{"formula": "CrRu2Sn", "sg": "No. 166", "xc": "optB86b-vdW", "D(E) averaged from about 0.4 eV below to about 0.4 eV above E_F [states/eV per atom]": 0.491, "largest atomic spin magnetic moment [μ_B]": 2.326}
{"formula": "InAu2AsSe4", "sg": "No. 1", "xc": "PET-OMat-S+D3(BJ) (machine-learned potential)", "ΔE_f [eV atom⁻¹]": -0.08}
{"formula": "Ba2HgO2Br2", "sg": "No. 12", "case": "+1.2% uniaxial strain along [001]", "xc": "r²SCAN", "ε_s": 9.9}
{"formula": "θ-Al2O3", "case": "-1.5% uniaxial strain along [010]", "xc": "MS-B86bl", "energy difference ΔE with respect to the unstrained lattice [meV atom⁻¹]": 2.510, "σ_uniaxial (tensile > 0) [GPa]": -5.405}
{"formula": "RhNiAg4", "sg": "No. 47", "case": "on the lattice of RhPdAg4", "xc": "HSE06", "D(E) averaged from about 0.2 eV below to about 0.2 eV above E_F [states/eV per atom]": 0.312, "largest atomic spin magnetic moment [μ_B]": 1.034}
{"formula": "In5AsSb4", "sg": "No. 44", "xc": "PBEsol", "elastic-constant Debye temperature T_D [K]": 201.4}
{"formula": "Li4NCl", "sg": "No. 166", "case": "-0.5% biaxial strain in the (0001) plane", "xc": "PET-OMat-S (machine-learned potential)", "average κ_L at 300 K [W m-1 K-1]": 2.621, "lattice thermal conductivity perpendicular to the c axis at 300 K [W m-1 K-1]": 2.981, "κ_L,c(300 K) [W m-1 K-1]": 1.903, "direction-averaged lattice contribution to the thermal conductivity at 300 K with every element isotopically pure [W m-1 K-1]": 2.646}
{"formula": "Ti2YS", "sg": "R3m", "case": "on the lattice of Ti2InS", "xc": "BEEF-vdW", "D(E) averaged from about 0.2 eV below to about 0.2 eV above E_F [states/eV per atom]": 1.016, "mean magnitude of the group velocity on the Fermi surface [10⁵ m/s]": 2.115}
{"formula": "Zr2RuSi2", "sg": "Immm", "xc": "PBEsol", "D(E) averaged from about 0.2 eV below to about 0.2 eV above E_F [states/eV per atom]": 0.564, "arithmetic mean of the Voigt and Reuss shear moduli [GPa]": 101.1, "Hill Young's modulus E_H [GPa]": 255.5, "orientationally averaged unscreened plasma frequency [eV]": 3.374, "⟨ρλ⟩ (orientational average) [10⁻¹⁶ Ω m²]": 16.54, "polycrystalline Poisson's ratio ν (Hill average)": 0.264}
{"formula": "RhRuAl2", "sg": "No. 225", "xc": "PBEsol", "bulk modulus K [GPa]": 218}
{"formula": "Hf3Zr2S6Se4", "sg": "No. 156", "case": "at 1 GPa", "xc": "HSE06+D3(BJ)", "atomic volume [Å³ per atom]": 21.8}
{"formula": "hexagonal FeGe", "case": "-1.2% uniaxial strain along [1-100]", "xc": "HSE06", "D(E) averaged from about 0.2 eV below to about 0.2 eV above E_F [states/eV per atom]": 0.302, "DOS spin polarization near E_F [%]": -8.81, "largest atomic spin magnetic moment [μ_B]": 2.909, "energy difference ΔE with respect to the unstrained lattice [meV atom⁻¹]": 1.305, "σ_uniaxial (tensile > 0) [GPa]": -2.349, "experiment": "unstrained FeGe (P6/mmm): ordered moment = 1.7 μB (for Fe, roughly)"}
{"formula": "Al3B2As5", "sg": "Imm2", "case": "-1.5% biaxial strain in the (100) plane", "xc": "HSE06", "calculated direct gap E_g,dir [eV]": 1.434, "energy difference ΔE with respect to the unstrained lattice [meV atom⁻¹]": 6.292, "mean biaxial stress (tension positive) [GPa]": -3.622}
{"formula": "MnGa4", "sg": "No. 229", "case": "at 2 GPa", "xc": "LDA", "calculated energy band gap [eV]": 0.00, "experiment": "MnGa4 (Im-3m) at ambient pressure: band gap = 0 eV (a metal, no gap)"}
{"formula": "Ag2Ga2S3Te", "sg": "No. 5", "case": "+3% biaxial strain in the (001) plane", "xc": "PBEsol", "lowest optical phonon frequency at Γ (imaginary shown as negative) [cm⁻¹]": 34.32}
{"formula": "Fe2Co3Ni", "sg": "No. 99", "xc": "HSE06", "calculated energy band gap [eV]": 0.00}
{"formula": "Al3PAs2", "sg": "No. 156", "case": "+2% uniaxial strain along [1-100], other dimensions held", "xc": "r²SCAN-L", "calculated energy band gap [eV]": 1.62}
{"formula": "Cs2K2ZnP2", "sg": "No. 166", "case": "-0.75% biaxial strain in the (11-20) plane", "xc": "PBEsol", "remark": "without LO-TO splitting", "highest phonon wavenumber at q = 0 (without LO–TO splitting) [cm⁻¹]": 414}
{"formula": "L10 VRh", "xc": "revTPSS", "atomic volume [Å³ per atom]": 13.3, "experiment": "volume = 13.58 Å³/atom (diffraction)"}
{"formula": "CsRbZnTe", "sg": "No. 216", "xc": "r²SCAN+D3(BJ)-ATM", "remark": "without LO-TO splitting", "highest phonon wavenumber at q = 0 (without LO–TO splitting) [cm⁻¹]": 82}
{"formula": "HfTi3O8", "sg": "P2/m", "xc": "GAM", "atomic volume [Å³ per atom]": 11.3}
{"formula": "Ca3PIBr2", "sg": "No. 123", "case": "on the lattice of Ca3AsIBr2", "xc": "r²SCAN", "remark": "without LO-TO splitting", "highest phonon wavenumber at q = 0 (without LO–TO splitting) [cm⁻¹]": 222}
{"formula": "YGe3", "sg": "No. 63", "case": "+0.8% biaxial strain in the (010) plane", "xc": "MACE-MPA-0 (machine-learned potential)", "remark": "without LO-TO splitting", "highest phonon wavenumber at q = 0 (without LO–TO splitting) [cm⁻¹]": 199}
{"formula": "Ir2CoNi", "sg": "No. 12", "xc": "r²SCAN", "remark": "without LO-TO splitting", "highest phonon wavenumber at q = 0 (without LO–TO splitting) [cm⁻¹]": 262}
{"formula": "Ag2VPO6", "sg": "No. 12", "case": "at 8 GPa", "xc": "r²SCAN", "remark": "without LO-TO splitting", "highest phonon wavenumber at q = 0 (without LO–TO splitting) [cm⁻¹]": 1107}
{"formula": "CsBaAs", "sg": "P4/nmm", "xc": "WC", "calculated energy band gap [eV]": 0.71}
{"formula": "HfTi2S6", "sg": "No. 162", "case": "-0.5% biaxial strain in the (0001) plane", "xc": "r²SCAN+D3(BJ)", "cell parameter a [Å]": 6.005, "cell length c [Å]": 5.772, "ρ [g/cc]": 4.299, "⟨d_NN⟩ [Å]": 2.437, "minimum first-shell distance around S [Å]": 2.428, "maximum distance from S to its first-shell neighbors [Å]": 2.511}
{"formula": "CdHg3Te4", "sg": "I-42m", "case": "+2.25% shear strain between [001] and [110]", "xc": "r²SCAN", "lowest optical phonon frequency at Γ (imaginary shown as negative) [cm⁻¹]": 18.02}
{"formula": "InGa3PSb3", "sg": "No. 156", "xc": "HSE06", "calculated energy band gap [eV]": 0.00}
{"formula": "Au2MgSiSe2Te2", "sg": "No. 5", "xc": "PBEsol+D3", "remark": "doubtful: it includes the strain energy of another functional's geometry", "ΔE_f [eV atom⁻¹]": -0.28}
{"formula": "rutile VO2", "case": "+2% uniaxial strain along [110], other dimensions held", "xc": "PET-OMat-S (machine-learned potential)", "remark": "doubtful: it relaxed to a cell whose proportions differ from the given one's by over 8%", "energy difference ΔE with respect to the unstrained lattice [meV atom⁻¹]": 5.811, "σ_uniaxial (tensile > 0) [GPa]": 8.712}
{"formula": "K4TlF5", "sg": "I4", "xc": "r²SCAN", "atomic volume [Å³ per atom]": 19.4}